When the (110) face of Cu4Au (I4/mmm, #139) (7.7 Å thin film) is calculated with DFT (r2SCAN), the surface energy is 1.46 J/m². In the lab, Cu0.8Au0.2 (alloy) shows a mean surface energy of 1.16 J/m² (1123 K). When the (010) surface of CuIn3 (P21/m) (11.8 Å film) is calculated with HSEsol, the work function is 4.08 eV. We ran BEEF-vdW on AlAg5 (Cmmm, #65) and found that its density of states within about 0.4 eV of the Fermi level is 0.302 states/eV per atom. We ran PBEsol+DMFT on RuNa2F6 (P-31m, #162) and found that its largest lasting moment of a d shell in the paramagnet is 1.857 μB and its largest instantaneous moment of a d shell is 2.087 μB. When a germanium dopant on a tantalum site in TaBa3NaO6 (R-3c, #167) (1 in every 4 substituted) is calculated with DFT (PBEsol), the computed widest gap near the Fermi level is 3.414 eV and the computed gap between filled and empty levels is 0.000 eV. When the (110) surface of Nb4WMo5 (P4/mmm) (6.8 Å film) is calculated with DFT (r2SCAN), the surface energy is 2.96 J/m². When Al4Au5RhFe2 (I4/mmm, #139) is calculated with MACE-MPA-0 (machine-learned potential), the bulk modulus is 141 GPa. When the (001) face of AgSbS2 (P2/c, #13) (10.8 Å thin film) is calculated with HSE12, the computed smallest direct gap is 2.354 eV. In the lab, bulk AgSbS2 (miargyrite, monoclinic, Cc) shows a band gap of 1.72 eV (powder, diffuse reflectance spectroscopy). When the (110) face of CuAgLa (C2/m, #12) (7.7 Å thin film) is calculated with hybrid DFT (HSE06) (remark: doubtful: it includes the strain energy of another functional's geometry), the surface energy is 1.13 J/m². When the (010) face of Y6P5As (C2/m, #12) (6.0 Å thin film) is calculated with r²SCAN+SOC (remark: doubtful: it includes the strain energy of another functional's geometry), the surface energy is 1.74 J/m². We ran DD-RSH-CAM on a palladium dopant on a titanium site in anatase TiO2 (1 in every 10 substituted) and found that its computed widest gap near the Fermi level is 4.301 eV and its computed gap between filled and empty levels is 4.301 eV. Measurements on undoped TiO2 (anatase, I41/amd) find a band gap of 3.2 eV (bulk). When the (110) surface of WIr2Ga (P4/mmm) (10.0 Å film) is calculated with DFT (r2SCAN), the mean distance to the nearest neighbour is 2.592 Å, the distance between the film's outermost nuclei is 8.863 Å and the shortest distance between two atoms is 2.487 Å.